Simulation summary

PBEsol gives Sn3N4 (I-43d) a bulk modulus of 77 GPa. When Sn3N4 (Fd-3m) is measured, the bulk modulus is 158 GPa (powder, high-pressure X-ray diffraction in argon).